Calculated properties

* TiNbMo$_{4}$ (P4/mmm): GGA-PBEsol mean atomic volume 15.6 Å^3/atom
* KSr$_{2}$Cu$_{2}$Cl$_{2}$ (P$\bar{6}$m2): r²SCAN mean atomic volume 27.2 Å^3/atom
* NaCdF$_{3}$ (R3c): r2SCAN+rVV10 mean atomic volume 13.9 Å^3/atom
* YInSe$_{2}$ (R$\bar{3}$m): rev-vdW-DF2 mean atomic volume 28.2 Å^3/atom
* SrRh$_{2}$As$_{2}$ (I4/mmm): r²SCAN mean atomic volume 19.9 Å^3/atom
* PbHfO$_{3}$ (Ima2): r²SCAN mean atomic volume 14.1 Å^3/atom; vs experiment: PbHfO3 (Pbam): volume 14.12 Å³/atom (diffraction)
* SrRhSi$_{2}$ (Cmcm): r²SCAN mean atomic volume 19.6 Å^3/atom
* LiBe2F5 (P21): r²SCAN mean atomic volume 10.8 Å^3/atom
* AcPt$_{2}$ (P6/mmm): GGA-PBE mean atomic volume 24.9 Å^3/atom
* BaCuAs (P63/mmc): r2SCANh mean atomic volume 25.1 Å^3/atom
* Mo$_{2}$P (P6$_{3}$/mmc): r²SCAN mean atomic volume 14.9 Å^3/atom
* CsCl-type RbI (Pm-3m): r2SCAN+rVV10 mean atomic volume 41.7 Å^3/atom; vs experiment: RbI (Fm-3m): volume 49.47 Å³/atom (diffraction)
* Lu$_{3}$Pd$_{3}$SbAs$_{2}$ (P$\bar{6}$2m): GGA-PBEsol mean atomic volume 18.7 Å^3/atom
* MoCrP$_{2}$ (P$\bar{6}$m2): r²SCAN mean atomic volume 14.1 Å^3/atom
* Tl$_{2}$Sb$_{2}$TeSe$_{3}$ (R3m): r²SCAN mean atomic volume 30.7 Å^3/atom
* FeOsP$_{8}$ (C2): r²SCAN mean atomic volume 14.9 Å^3/atom
* Cs$_{3}$CdCl$_{5}$ (I4/mcm): r2SCAN+rVV10 mean atomic volume 34.4 Å^3/atom
* KCuH$_{2}$ (C2/c): r²SCAN mean atomic volume 15.8 Å^3/atom
* PbNb$_{2}$CF$_{2}$ (P$\bar{3}$m1): r2SCAN+rVV10 mean atomic volume 15.4 Å^3/atom
* Ca$_{4}$Ni$_{7}$Ge$_{6}$ (Im$\bar{3}$m): r²SCAN mean atomic volume 16.2 Å^3/atom
* LiIn$_{3}$ (Pm$\bar{3}$m): r2SCAN+rVV10 mean atomic volume 22.5 Å^3/atom
* KOCN (Ima2): r²SCAN mean atomic volume 15.9 Å^3/atom
* Li2ReO3 (R-3c): r²SCAN mean atomic volume 8.8 Å^3/atom; vs experiment: Li2ReO3 (R3c): volume 8.79 Å³/atom (diffraction)
* Cs$_{2}$SrP$_{6}$ (P6/m): r2SCAN+rVV10 mean atomic volume 30.1 Å^3/atom
* La3Te2S2 (I213): r2SCAN+rVV10 mean atomic volume 27.9 Å^3/atom
* CsK2As7P4 (P21/c): r2SCAN+rVV10 mean atomic volume 29.6 Å^3/atom
* LiTl$_{2}$YF$_{6}$ (Fm$\bar{3}$m): r2SCAN+rVV10 mean atomic volume 15.1 Å^3/atom
* BaLaCrS$_{4}$ (I4mm): r2SCAN+rVV10 mean atomic volume 23.1 Å^3/atom
* Li$_{2}$CuVS$_{4}$ (P$\bar{4}$2m): r²SCAN mean atomic volume 23.5 Å^3/atom
* AlBr$_{2}$O$_{4}$(ClO$_{2}$) (P1): r²SCAN mean atomic volume 17.7 Å^3/atom
* BaMnGe (P4/nmm): r2SCAN+rVV10 mean atomic volume 26.2 Å^3/atom; vs experiment: volume 26.93 Å³/atom (diffraction)
* RbGeH$_{3}$ (P2$_{1}$/m): r²SCAN mean atomic volume 18.9 Å^3/atom